DFT results

## intermetallic Ti4Co5Pt (P4/mmm, #123)
GGA-PBEsol results
density of electronic states g(E) within roughly 0.2 eV on either side of the Fermi level: 0.963 states/eV per atom

## SiO2 (P2_13, #198)
LDA results
calculated energy band gap: 5.64 eV
expt.: SiO2 (phase not stated): band gap 9.0 eV (indirect)

## magnesium cadmium zinc sulfide (MgCdZn2S4) (Amm2, #38), +1.2% biaxial strain in the (010) plane
WC results
direction-averaged hole mass m_h (harmonic mean): 0.411 m_e

## NiO (P42/mmc), -1% uniaxial strain along [100]
GGA-PBE results
frequency of the lowest Γ-point optical mode (negative values denote imaginary frequencies): 208.9 1/cm

## Ga4Al2PAs5 (Cm, #8), +1.5% biaxial strain in the (100) plane
r²SCAN results
CBM effective mass: 0.11 m_e

## cadmium zinc sulfide (CdZnS2) (P3m1, #156)
LDA results
heat of formation: -0.77 eV/atom

## B2 YRh (Pm-3m, #221)
GGA-PBE results
average volume per atom: 20.2 Å³/atom
expt.: volume 19.77 Å³/atom (diffraction)

## molybdenum niobium nitride (MoNbN2) (P-6m2, #187)
PET-OMAD-S (machine-learned potential) results
shear modulus (VRH average): 159.0 GPa
VRH-averaged elastic modulus E: 409.1 GPa
single-crystal elastic constant C11: 509.7 GPa
single-crystal elastic constant C12: 228.8 GPa
single-crystal elastic constant C13: 218.4 GPa
single-crystal elastic constant C33: 525.1 GPa

## Ga2AlAs2Sb (P3m1, #156)
r²SCAN results
remark: doubtful: the gap is so narrow that the bands may be inverted
direction-averaged hole mass m_h (harmonic mean): 0.113 m_e

## wurtzite InP
WC results
direction-averaged hole mass m_h (harmonic mean): 0.095 m_e
expt.: InP (P63mc): hole mass 0.81 m_e (nanostructure, along c, magneto-photoluminescence up to 29 T)

## sodium bismuth titanium oxide (NaBiTi2O6) (P4mm, #99), +1% biaxial strain in the (001) plane
LDA results
average volume per atom: 11.7 Å³/atom

## lead ruthenium oxide (PbRuO3) (Pm-3m, #221)
GGA-PBE results
heat of formation: -0.93 eV/atom

## lutetium indium gallium oxide (LuIn2GaO6) (R3, #146)
vdW-DF results
remark: without LO-TO splitting
highest-frequency Γ mode without LO–TO splitting: 561 1/cm

## cerium hafnium nitride (CeHfN2) (P4/mmm, #123)
PET-OMat-S (machine-learned potential) results
average volume per atom: 13.8 Å³/atom

## CdMgSSe (P3m1, #156)
PET-OMat-S (machine-learned potential) results
shear modulus (VRH average): 16.66 GPa
VRH-averaged elastic modulus E: 44.77 GPa
single-crystal elastic constant C11: 71.12 GPa
single-crystal elastic constant C12: 39.67 GPa
single-crystal elastic constant C13: 32.67 GPa
single-crystal elastic constant C33: 78.00 GPa

## HfGe2TiO8 (C2/m, #12), -1% biaxial strain in the (010) plane
r²SCAN results
CBM effective mass: 0.55 m_e

## rock salt SnS (Fm-3m, #225), +1% biaxial strain in the (001) plane
GGA-PBE results
strain-induced change in total energy: 2.004 meV/atom
mean in-plane normal stress in the tension-positive convention: 1.338 GPa

## niningerite (MgS), +1.5% biaxial strain in the (001) plane
BLYP+D3 results
average volume per atom: 18.7 Å³/atom
expt.: unstrained MgS (Fm-3m): volume 17.61 Å³/atom (diffraction)

## silver copper selenide (Ag2Cu3Se4) (P-43m, #215), -1.6% biaxial strain in the (001) plane
SevenNet-l3i5 (machine-learned potential) results
strain-induced change in total energy: 0.746 meV/atom
mean in-plane normal stress in the tension-positive convention: -0.350 GPa

## AlSc6InN8 (C2/m)
LDA results
CBM effective mass: 0.26 m_e

## intermetallic MgSn (R-3m, #166)
r²SCAN results
calculated density: 4.970 g/cm^3
avg. NN distance r_NN: 3.014 angstrom
a: 3.521 angstrom
lattice parameter c: 13.35 angstrom
average Sn-site bond length (12 nearest neighbors): 3.268 angstrom

## gallium nitride (GaN)
GGA-PBE results
average volume per atom: 11.8 Å³/atom
expt.: volume 11.52 Å³/atom (diffraction)

## 14H-SiC (P3m1), -3.6% biaxial strain in the (0001) plane
GFN1-xTB (tight binding) results
strain-induced change in total energy: 47.88 meV/atom
mean in-plane normal stress in the tension-positive convention: -19.84 GPa

## NbMoSeSTe2 (P3m1, #156)
rev-vdW-DF2 results
average volume per atom: 22.7 Å³/atom